Calculated properties

- rhombohedral InGa₄P₅ (11-20) [R3m], 3.9 Å thin film: HSE06 computed direct band gap 2.782 eV
- monoclinic ZrSnS₄ [C2/c], atomically thin sheet, 1L: HSE06+D3 computed direct band gap 2.103 eV, harmonic mean of the directional hole effective masses 0.523 m₀
- tetragonal Cs₂SnCl₄Br₂ (100) [I4/mmm], 15.0 Å thin film: HSEsol computed direct band gap 3.509 eV
- orthorhombic InPbClI₂ [Cmcm]: HSE06 computed direct band gap 2.802 eV
- CdCl2 [R-3m]: LDA computed direct band gap 3.353 eV; vs expt.: band gap 6.4 eV (single crystal, near-normal-incidence reflectance)
- rhombohedral Sn₃PtS₈ [R-3m], atomically thin sheet, 1L: r²SCAN+D3(BJ) computed direct band gap 1.953 eV
- trigonal P (phosphorus) [P-3m1], atomically thin sheet, 3L: HSE06+D3(BJ) computed direct band gap 2.380 eV; vs expt.: P (black phosphorus (phosphorene), Cmce): band gap 2.0 eV (monolayer, direct, approximate)
- monoclinic NaAsS₂ (001) [C2/c], 8.2 Å thin film: vdW-DF2 computed direct band gap 1.123 eV; vs expt.: bulk NaAsS2 (P21/c): band gap 2.23 eV
- rhombohedral IrF₃ (iridium trifluoride) [R-3c]: HSEsol computed direct band gap 3.233 eV
- orthorhombic TlPbBr₃ (100) [Cmcm], 8.7 Å thin film: HISS+SOC computed direct band gap 3.322 eV
- orthorhombic Y₂SSe₂ (010) [Immm], 8.4 Å thin film: LDA (VWN) computed direct band gap 1.284 eV
- clinopyroxene CaZnGe₂O₆ (001), 10.5 Å thin film: HISS computed direct band gap 5.410 eV
- trigonal CsInBiH (11-20) [P3m1], 7.1 Å thin film: PBEsol computed direct band gap 1.003 eV
- Bi2Sb2Ga2Te9 [C2/m], sheet, 1 layer: HSE06 computed direct band gap 0.797 eV
- CuCd2InSe4 [Cm], (010) surface, 6.3 Å film: HSE06 computed direct band gap 1.450 eV; vs expt.: bulk CuCd2InSe4 (alloy, F-43m): band gap 1.05 eV
- tetragonal K₄AgCl₅ (100) [I4], 19.1 Å thin film: r²SCAN+D4 computed direct band gap 3.799 eV
- orthorhombic GeTe (germanium telluride) [P2₁2₁2₁], atomically thin sheet, 1L: HSE03 computed direct band gap 1.794 eV
- monoclinic RbZnI₃ (001) [C2/m], 17.5 Å thin film: EV93 computed direct band gap 3.678 eV
- tetragonal Cd₂SeTe (100) [P4/nmm], 8.3 Å thin film: sX-LDA computed direct band gap 1.393 eV
- orthorhombic CuBSe₂ (010) [Pna2₁], 3.7 Å thin film: HSE06 computed direct band gap 2.178 eV
- LiZnCl3 [Cmc21]: HSE06+D3(BJ) computed direct band gap 5.917 eV
- monoclinic In₃Ga₃STe₅ [Cm]: r²SCAN+D4 computed direct band gap 0.985 eV
- monoclinic Ca₂SiO₄ (dicalcium silicate) [C2/c], (001) surface plane, 8.9 Å thin film: HISS computed direct band gap 6.293 eV
- orthorhombic TaNbN₂ [Imm2]: HSE06 computed direct band gap 1.135 eV
- tetragonal MgCu₂GeSe₄ (100) [I-42m], 8.6 Å thin film: HISS computed direct band gap 2.054 eV
- orthorhombic K₃F₂Br (010) [Immm], 13.1 Å thin film: r²SCAN+SOC computed direct band gap 4.454 eV
- NaSrBi, thin film exposing the (10-10) face, thickness ≈ 7 Å, indices referred to the ordered cell: GW (G0W0@r²SCAN) computed direct band gap 0.920 eV
- orthorhombic Fr₄RbBr₅ (010) [Immm], 3.6 Å thin film: sX-LDA computed direct band gap 4.588 eV
- hexagonal K₆AsBi (11-20) [P-6m2], 11.9 Å thin film: HISS computed direct band gap 0.579 eV
- KGeTe3 [P-1]: HSE06 computed direct band gap 1.500 eV
- ScAlN2 [P4/nmm], (001) surface, 8.4 Å film: PBEsol computed direct band gap 0.702 eV
- rhombohedral Mg₃V₂O₈ (magnesium orthovanadate) [R-3m], (0001) surface plane, 9.1 Å thin film: LDA+U computed direct band gap 1.660 eV; vs expt.: bulk Mg3V2O8 (Cmce): optical gap 3.85 eV (fundamental absorption boundary, optical absorption)